When Sr$_{2}$Ti$_{3}$O$_{8}$ [Cmm2, No. 35] is calculated with r2SCANh, the computed E$_{g}$^dir is 3.34 eV, the computed band gap with SOC is 2.94 eV, the density is 4.86 g/cc and the decomposition energy (negative if stable) is 34 meV per atom. When TiSnO$_{4}$ [Cmmm, No. 65] is calculated with DFT-HSE06, the computed E$_{g}$^dir is 3.40 eV and the computed band gap with SOC is 3.41 eV. When Gd$_{2}$W$_{3}$O$_{12}$ [Pbcn, No. 60] is calculated with DFT-HSE06, the computed E$_{g}$^dir is 6.24 eV. We ran DFT-HSE06 on CsYZnTe3 [Cmcm] and found that its computed E$_{g}$^dir is 2.14 eV and its computed band gap with SOC is 1.87 eV. When Cd2Sn2Sb3As [C2] is calculated with DFT-HSE06, the computed E$_{g}$^dir is 0.16 eV and the computed band gap with SOC is 0.00 eV. When LuAuO$_{2}$ [R-3m, No. 166] is calculated with DFT-HSE06, the computed E$_{g}$^dir is 3.52 eV and the computed band gap with SOC is 3.23 eV. When ZnAlPSe [R3m, No. 160] is calculated with HSEsol, the computed E$_{g}$^dir is 3.07 eV, the computed band gap with SOC is 2.70 eV, the density is 3.97 g/cc and the decomposition energy (negative if stable) is 13 meV per atom. We ran DFT-HSE06 on Sc$_{2}$O$_{2}$Se [P-3m1, No. 164] and found that its computed E$_{g}$^dir is 2.92 eV. When Rb2AgScF6 [Fm-3m] is calculated with DFT-HSE06, the computed E$_{g}$^dir is 5.48 eV. When Ca$_{2}$In$_{2}$SeS$_{4}$ [P-3m1, No. 164] is calculated with HSE06+D3, the computed E$_{g}$^dir is 1.20 eV, the computed band gap with SOC is 1.08 eV, the density is 3.86 g/cc and the decomposition energy (negative if stable) is 62 meV per atom. We ran DFT-HSE06 on In$_{2}$CS [I-42d, No. 122] and found that its computed E$_{g}$^dir is 1.45 eV and its computed band gap with SOC is 1.44 eV. When BaMg$_{3}$GeN$_{4}$ [Cm, No. 8] is calculated with DFT-HSE06, the computed E$_{g}$^dir is 2.72 eV. We ran DFT-HSE06 on Ca$_{3}$Ga$_{4}$O$_{9}$ [Cmm2, No. 35] and found that its computed E$_{g}$^dir is 4.44 eV, its density is 4.20 g/cc and its decomposition energy (negative if stable) is -2 meV per atom. We ran DFT-HSE06 on PbSnTe2 [R-3m] and found that its computed E$_{g}$^dir is 0.72 eV. We ran DFT-HSE06 on spinel CoCr$_{2}$O$_{4}$ and found that its computed E$_{g}$^dir is 3.86 eV. In the lab, it shows a band gap of 2.5 eV (single crystal, 10 K, optical conductivity onset from reflectivity). We ran DFT-HSE06 on Ge$_{4}$Se$_{9}$ [Pca2$_{1}$, No. 29] and found that its computed E$_{g}$^dir is 2.32 eV. We ran PBE0 on In$_{2}$Mo$_{3}$O$_{12}$ [Pbcn, No. 60] and found that its computed E$_{g}$^dir is 6.43 eV, its computed band gap with SOC is 6.40 eV, its density is 3.68 g/cc and its decomposition energy (negative if stable) is -85 meV per atom. We ran DFT-HSE06 on Ca$_{4}$Ta$_{2}$O$_{9}$ [P-3c1, No. 165] and found that its computed E$_{g}$^dir is 6.31 eV, its computed band gap with SOC is 6.27 eV, its density is 5.47 g/cc and its decomposition energy (negative if stable) is -33 meV per atom. When wollastonite-type CaGeO$_{3}$ is calculated with DFT-r2SCAN, the computed E$_{g}$^dir is 4.42 eV. We ran r2SCAN0 on Ba$_{3}$In$_{4}$O$_{9}$ [R32, No. 155] and found that its computed E$_{g}$^dir is 4.32 eV, its density is 6.98 g/cc and its decomposition energy (negative if stable) is 17 meV per atom. We ran DFT-HSE06 on Sr$_{2}$Bi$_{2}$O$_{2}$Te$_{3}$ [C2/m, No. 12] and found that its computed E$_{g}$^dir is 1.65 eV. When CuCdAlTe$_{3}$ [C222, No. 21] is calculated with DFT-HSE06, the computed E$_{g}$^dir is 1.73 eV, the density is 5.40 g/cc and the decomposition energy (negative if stable) is 17 meV per atom. When MgCd$_{2}$Se$_{2}$S [Cmc2$_{1}$, No. 36] is calculated with DFT-HSE06, the computed E$_{g}$^dir is 2.41 eV, the density is 4.53 g/cc and the decomposition energy (negative if stable) is 32 meV per atom. We ran DFT-HSE06 on MgHg$_{2}$Te$_{3}$ [Imm2, No. 44] and found that its computed E$_{g}$^dir is 1.00 eV and its computed band gap with SOC is 0.72 eV. We ran r2SCANh on AlTa$_{2}$O$_{6}$ [P2$_{1}$/c, No. 14] and found that its computed E$_{g}$^dir is 1.23 eV, its computed band gap with SOC is 1.21 eV, its density is 8.39 g/cc and its decomposition energy (negative if stable) is 32 meV per atom. When CuPtF$_{6}$ [P-1, No. 2] is calculated with DFT-HSE06, the computed E$_{g}$^dir is 3.53 eV and the computed band gap with SOC is 3.51 eV. When Na$_{2}$GeO$_{3}$ [Cmc2$_{1}$, No. 36] is calculated with DFT-HSE06, the computed E$_{g}$^dir is 5.16 eV. When Ba$_{2}$P$_{2}$Se$_{6}$ [P2$_{1}$/c, No. 14] is calculated with DFT-r2SCAN, the computed E$_{g}$^dir is 2.62 eV. We ran DFT-HSE06 on brownmillerite Sr$_{2}$In$_{2}$O$_{5}$ [Ima2, No. 46] and found that its computed E$_{g}$^dir is 2.31 eV. We ran DFT-HSE06 on beta-SnS [Cmcm, No. 63] and found that its computed E$_{g}$^dir is 1.05 eV. Experiment gives SnS (orthorhombic, Pnma) a smallest direct gap of 1.3 eV (bulk). We ran DFT-HSE06 on AgHg2GaTe4 [I-42m] and found that its computed E$_{g}$^dir is 0.55 eV, its computed band gap with SOC is 0.27 eV, its density is 6.84 g/cc and its decomposition energy (negative if stable) is 3 meV per atom. We ran DFT-HSE06 on NdBiO$_{3}$ [R3c, No. 161] (remark: 4f levels left out) and found that its computed E$_{g}$^dir is 4.48 eV and its computed band gap with SOC is 3.84 eV.